Crystal; Symmetry; Method; Theoretical VBM–CBM gap [eV]; measured
Ba5SrO6; C2/m; HSE; 3.5; -
Cu2GaAlTe4; I-4; HSE; 1.6; Cu2GaAlTe4 (alloy, I-42d): band gap = 1.42 eV (nanostructure)
MgGeBr4; R-3m; r2SCAN+rVV10; 2.7; -
Na3ZrNbSi3O12; Cc; HSE; 4.7; -
LiNbN2; Pnma; HSE; 2.0; -
scheelite-type strontium molybdate; -; DD-RSH-CAM with spin-orbit coupling; 6.9; -
Na6Cd7S10; Cm; HSE; 2.2; Na6Cd7S10 (monoclinic): band gap = 2.62 eV (298 K)
KCdGeAs2; P-1; HSE; 1.3; -